[HSE06] Bi3Gd3Ba2TeO13 (C2/m, no. 12): computed minimum vertical gap between the valence and conduction bands = 2.32 eV
[r²SCAN+rVV10] Mo3W3TaCuS14 (R3, no. 146): computed minimum vertical gap between the valence and conduction bands = 1.21 eV
[HSE06] InPS4 (I-4, no. 82): computed minimum vertical gap between the valence and conduction bands = 3.60 eV, computed energy gap including spin-orbit interaction = 3.46 eV [lab value: band gap 3.44 eV]
[HSE06] Gd2O3 (Cmce, no. 64): computed minimum vertical gap between the valence and conduction bands = 5.53 eV [lab value: Gd2O3 (C2/m): optical gap 5.1 eV (roughly, at an unstated temperature, by electron energy-loss spectroscopy, on a thinned polycrystal)]
[HSE06] Y2O4 (C2/m, no. 12): computed minimum vertical gap between the valence and conduction bands = 5.96 eV, computed energy gap including spin-orbit interaction = 5.80 eV
[HSE06] Au3La3Sb4 (I-43d, no. 220): computed minimum vertical gap between the valence and conduction bands = 1.02 eV, computed energy gap including spin-orbit interaction = 0.77 eV [lab value: smallest direct gap 0.7 eV (polycrystal, optical reflectivity), band gap 0.15 eV (polycrystal, optical reflectivity)]
[HSE06] Sc3SbO7 (C2221, no. 20): computed minimum vertical gap between the valence and conduction bands = 5.38 eV
[HSE06] Na4Sb2O5 (P-1): computed minimum vertical gap between the valence and conduction bands = 3.33 eV
[HSE06] In2Ba2Si3O10S (Pca21, no. 29): computed minimum vertical gap between the valence and conduction bands = 4.49 eV, computed energy gap including spin-orbit interaction = 4.43 eV [lab value: In2Ba2Si3O10S (orthorhombic): band gap 4.64 eV]
[HSE06] HfBaTe3 (Pnma, no. 62): computed minimum vertical gap between the valence and conduction bands = 0.35 eV, computed energy gap including spin-orbit interaction = 0.20 eV
[r²SCAN] Zn3Be4O7 (Cmc21): computed minimum vertical gap between the valence and conduction bands = 3.78 eV
[HSE06] ZnHfAsN (P4/nmm, no. 129): computed minimum vertical gap between the valence and conduction bands = 1.26 eV, computed energy gap including spin-orbit interaction = 0.67 eV